| compound | space group | case | method | remark | result | experiment |
|---|---|---|---|---|---|---|
| trigonal WMoSSe3 | P3m1, trigonal | - | DFT (LDA) | - | theoretical largest energy gap near the Fermi level 0.673 eV; theoretical HOMO-LUMO gap 0.673 eV | - |
| rhombohedral ordered Ga0.5Al1.5O3 | R3, rhombohedral | indium incorporated on the gallium sublattice, site fraction 1/4 | DFT-PBE | - | theoretical largest energy gap near the Fermi level 4.491 eV; theoretical HOMO-LUMO gap 4.491 eV | Ga0.5Al1.5O3 (alloy, R-3c): band gap 7.88 eV (film, XPS energy-loss onset) |
| HfZrO4 | Pc | neutral H interstitial, 24-atom cell | DFT-PBE | - | theoretical largest energy gap near the Fermi level 3.858 eV; theoretical HOMO-LUMO gap 0.000 eV | - |
| LaGaO3 | Imma | - | r2SCAN0 | - | theoretical largest energy gap near the Fermi level 6.442 eV; theoretical HOMO-LUMO gap 6.442 eV | LaGaO3 (orthorhombic perovskite, Pnma): band gap 4.4 eV |
| trigonal GaAl2As2Sb | P3m1, trigonal | - | DFT-HSE06 | - | theoretical largest energy gap near the Fermi level 0.672 eV; theoretical HOMO-LUMO gap 0.672 eV | - |
| NaLiNb2O6 | R3 | W substituting for Nb (3-fold site), 1 in 8 | HSE06@PBE | - | theoretical largest energy gap near the Fermi level 4.395 eV; theoretical HOMO-LUMO gap 1.353 eV; total spin magnetic moment of the cell 1 μB; largest local spin magnetic moment μ_spin 0.506 μB | - |
| monoclinic ordered Ge0.5Si2.5N4 | Pm, monoclinic | neutral vacancy on the nitrogen sublattice (site 2 of 8), 28-atom simulation cell | DFT-HSE06 | - | theoretical largest energy gap near the Fermi level 1.808 eV; theoretical HOMO-LUMO gap 1.186 eV; total spin magnetic moment of the cell 0.999 μB; largest local spin magnetic moment μ_spin 0.227 μB | - |
| trigonal W2Mo2S7Se | P3m1, trigonal | tellurium incorporated on the sulfur sublattice (site 2 of 7), site fraction 1/28 | GFN1-xTB (tight binding) | - | theoretical largest energy gap near the Fermi level 1.094 eV; theoretical HOMO-LUMO gap 1.094 eV | - |
| hexagonal ordered AlSe0.5S0.5 | P-6m2, hexagonal | arsenic incorporated on the selenium sublattice, site fraction 1/8 | DFT-PBE | - | theoretical largest energy gap near the Fermi level 0.830 eV; theoretical HOMO-LUMO gap 0.000 eV | - |
| MgSiO3 | C2/m | Sb substituting for Mg, 25% Sb | HSE06@PBE | - | theoretical largest energy gap near the Fermi level 1.483 eV; theoretical HOMO-LUMO gap 1.443 eV; total spin magnetic moment of the cell 1 μB; largest local spin magnetic moment μ_spin 0.228 μB | undoped MgSiO3 (enstatite, Pbca): band gap 8.8 eV (300 K, normal-incidence specular reflectance) |
| trigonal PbGe2SeTe2 | P3m1, trigonal | neutral vacancy on the tellurium sublattice (6-fold site), 24-atom simulation cell | DFT-r2SCAN | - | theoretical largest energy gap near the Fermi level 0.678 eV; theoretical HOMO-LUMO gap 0.678 eV | - |
| rhombohedral NaYbS2 | R-3m, rhombohedral | neutral vacancy on the ytterbium sublattice, 28-atom simulation cell | HSE03 | 4f levels left out; 4f moments left out | theoretical largest energy gap near the Fermi level 2.739 eV; theoretical HOMO-LUMO gap 0.000 eV; total spin magnetic moment of the cell 2.999 μB; largest local spin magnetic moment μ_spin 0.278 μB | undoped NaYbS2 (R-3m): band gap 2.7 eV (optical absorption) |